HSE06 predicts that the (001) face of monoclinic HfSnO4 in P2/c (10.5 Å thin film) has a calculated minimum direct band gap of 4.106 eV.
HSE06 predicts that the (010) face of monoclinic Ga2SSeTe in Cm (3.9 Å thin film) has a calculated minimum direct band gap of 3.012 eV.
r²SCAN predicts that the (110) face of tetragonal ordered Cs0.8K0.2Au in P4/mmm (8.8 Å thin film) has a calculated minimum direct band gap of 1.495 eV.
HSE06 gives the (100) surface of ZnSe in P42/mnm (10.3 Å film) a calculated minimum direct band gap of 2.912 eV. In the lab, bulk ZnSe (F-43m) shows a band gap of 2.58 eV (298 K).
r2SCAN+D3(BJ) gives a free-standing 2D crystal of monoclinic InGa5Te3Se3 in Cm (2 ML) a calculated minimum direct band gap of 1.764 eV.
MS1 gives tetragonal AgPbSeF in P4/nmm a calculated minimum direct band gap of 1.764 eV.
HSEsol gives the (010) face of monoclinic ordered In0.6Al0.4P0.6Sb0.4 in Cm (6.3 Å thin film) a calculated minimum direct band gap of 1.157 eV.
HSEsol+SOC gives a free-standing 2D crystal of rhombohedral Y2CBr2 in R-3m (3 ML) a calculated minimum direct band gap of 1.624 eV and a hole effective mass (harmonic mean over directions) of 0.694 m₀.
r²SCAN predicts that the (100) face of tetragonal RbNaO in P4/nmm (6.1 Å thin film) has a calculated minimum direct band gap of 1.225 eV.
BEEF-vdW predicts that the (100) surface of SnGe3 in C2 (4.2 Å film, hydrogen-capped) has a calculated minimum direct band gap of 2.002 eV.
HSE06 gives the (010) face of orthorhombic Cu2GeS3 (copper germanium sulphide) in Fdd2 (16.7 Å thin film) a calculated minimum direct band gap of 1.452 eV. In the lab, bulk Cu2GeS3 (Cc) shows a band gap of 1.59 eV (exciton photoluminescence).
HSE06 predicts that a (10-11) surface slab of Na2Li2PbSb2 (film thickness ~8 Å, plane indexed on the ordered lattice, Cu replacing the outermost Li atoms) has a calculated minimum direct band gap of 0.862 eV.